crystal & space group & case & functional & remark & result & expt. \\
\hline
cubic Cu3N & - & biaxially strained by +2.4% in the (110) plane & MS2 & - & energy relative to the unstrained cell 7.653 meV/atom; mean in-plane stress, positive in tension 3.728 GPa & - \\
MgHgZn2Te4 & P3m1 & - & r2SCAN & - & formation energy -0.57 eV per atom & - \\
tetragonal YRhNiB2C & #119 & - & HSE06 & - & calculated band gap 0.00 eV & - \\
tetragonal BaPt2Zn4 & #139 & - & HSE06 & - & elastic constant C33 242.2 GPa; elastic constant C44 31.78 GPa; Poisson's ratio (Hill average) 0.321; longitudinal speed of sound in a polycrystal 3.789 km/s; transverse speed of sound in a polycrystal 1.945 km/s; elastic Debye temperature 248.5 K & - \\
tetragonal V2Sn & #139 & biaxially strained by -1% in the (100) plane & GAM & - & volume 15.6 Å³ per atom & - \\
rhombohedral Na2MgHgF6 & #146 & - & GW (G₀W₀@PBEsol) & - & calculated band gap 6.18 eV & - \\
BiAsTa2O8 & P-1 & - & WC & doubtful & electron effective mass 1.34 electron masses & - \\
tetragonal W2MoPt & #123 & - & HSE06 & - & volume 15.4 Å³ per atom & - \\
ε1-Cu3Ge & - & biaxially strained by +1% in the (010) plane & LDA & - & density of states within about 0.2 eV of the Fermi level 0.282 states/eV per atom & - \\
tetragonal Ca2IrH5 & #107 & - & PBEsol & doubtful & static dielectric constant 13.7 & - \\
Cd3Hg2S5 & R3m & - & HSE06 & - & calculated band gap 1.12 eV & - \\
ZrTiIr6 & P4/mmm & - & PBEsol & - & elastic constant C33 456.7 GPa; elastic constant C44 233.8 GPa; Poisson's ratio (Hill average) 0.268; longitudinal speed of sound in a polycrystal 5.415 km/s; transverse speed of sound in a polycrystal 3.048 km/s; elastic Debye temperature 412.5 K & - \\
trigonal RbLiSnCl6 & #149 & biaxially strained by -0.8% in the (0001) plane & r2SCAN & - & calculated band gap 3.57 eV & - \\
zircon-type YVO4 & - & - & PET-OMAD-S (machine-learned potential) & - & mean lattice thermal conductivity at 300 K 8.164 W/(m K); lattice thermal conductivity across the c axis at 300 K 6.634 W/(m K); lattice thermal conductivity along the c axis at 300 K 11.22 W/(m K); mean lattice thermal conductivity at 300 K with a single isotope of each element 8.175 W/(m K) & thermal conductivity = 7 W/(m K) (single crystal, along a, undoped, approximate literature average), thermal conductivity = 8.9 W/(m K) (in the basal plane, 295 K, quasi-one-dimensional flash method), thermal conductivity = 12.1 W/(m K) (along c, 295 K, quasi-one-dimensional flash method) \\
Ti3MoCuNi & I4/mmm & -1% biaxial strain in the (110) plane & EAM (force field) & - & energy relative to the unstrained cell 1.282 meV/atom; mean in-plane stress, positive in tension -1.341 GPa & - \\
orthorhombic GaAlNP & #26 & - & mBJ & - & electron effective mass 0.30 electron masses & - \\
monoclinic BiSbSTe2 & #10 & - & PET-OMat-S+D3(BJ) (machine-learned potential) & - & shear modulus (Hill average) 19.19 GPa; Young's modulus (Hill average) 48.86 GPa; highest zone-centre vibration of the computed cell 202.9 cm⁻¹; Poisson's ratio (Hill average) 0.273 & - \\
rhombohedral TaBTe & #166 & - & LDA (VWN) & - & density of states within about 0.2 eV of the Fermi level 0.161 states/eV per atom & - \\
ReFe2In & Fm-3m & - & WC & - & calculated band gap 0.00 eV & - \\
tetragonal Nb3MoRu2 & #123 & - & TM & doubtful & density of states within about 0.2 eV of the Fermi level 0.758 states/eV per atom & - \\
orthorhombic Hf3PbC & #63 & - & PBEsol & without LO-TO splitting & highest zone-center phonon 608 cm⁻¹ & - \\
tetragonal CuAl3As2Se2 & #115 & - & LDA & - & volume 21.6 Å³ per atom & - \\
MgZnS2 & P3m1 & +3% uniaxial strain along [1-100] & PET-MAD-S 1.6 (machine-learned potential) & - & energy relative to the unstrained cell 4.052 meV/atom; uniaxial stress, positive in tension 2.121 GPa & - \\
tetragonal Cd2GeS4 & #121 & - & r2SCAN & - & electron effective mass 0.24 electron masses & - \\